Calculated properties

Formula & Symmetry & System & Functional & Remark & Result & lab value \\
\hline
Tl3BrI2 & P4/mmm & - & DFT (LDA) & - & calculated band gap 1.2 eV & - \\
In2PAs & P-4m2 & - & PBE+D3 & - & volume 28 Å³ per atom & - \\
ZrSiO$_4$ & #5 & - & PBE+U & - & volume 22 Å³ per atom & ZrSiO4 (I41/amd): volume 10.99 Å³/atom (diffraction) \\
K$_5$NaSe$_3$ & #189 & at 1.5 GPa & HSE06@PBE & - & calculated smallest direct gap 1.984 eV & - \\
In5P4As & I-4m2 & -1.5% biaxial strain in the (001) plane & GFN1-xTB (tight binding) & - & energy relative to the unstrained cell 2.836 meV/atom; mean in-plane stress, positive in tension -1.122 GPa & - \\
GeSc$_2$Se$_2$Te$_2$ & #44 & -3% uniaxial strain along [001] & DFT-PBE & - & calculated smallest direct gap 0.483 eV & - \\
pentlandite Co$_9$S$_8$ & - & -1% biaxial strain in the (001) plane & DFT-PBEsol & - & calculated band gap 0.0 eV & unstrained Co9S8 (Fm-3m): band gap 0 eV (metallic, no gap) \\
WMoNi$_5$Ir & #38 & - & SCAN & doubtful: it includes the strain energy of another functional's geometry & formation energy -0.1 eV per atom & - \\
Si$_3$CO$_8$ & #1 & - & MACE-MPA-0 (machine-learned potential) & - & shear modulus (Hill average) 28.76 GPa; Young's modulus (Hill average) 71.49 GPa; Poisson's ratio (Hill average) 0.243; longitudinal speed of sound in a polycrystal 6.334 km/s; transverse speed of sound in a polycrystal 3.692 km/s; elastic Debye temperature 497.6 K & - \\
LiNiO2 & P4/mmm & - & LDA+U & - & volume 7 Å³ per atom & - \\
RuRhGa2 & Fm-3m & - & PET-OMAD-S (machine-learned potential) & - & bulk modulus 202 GPa & - \\
Al4TeSeS2 & P3m1 & on the lattice of Ga4TeSeS2 & PBE+D3 & - & calculated band gap 0.7 eV & - \\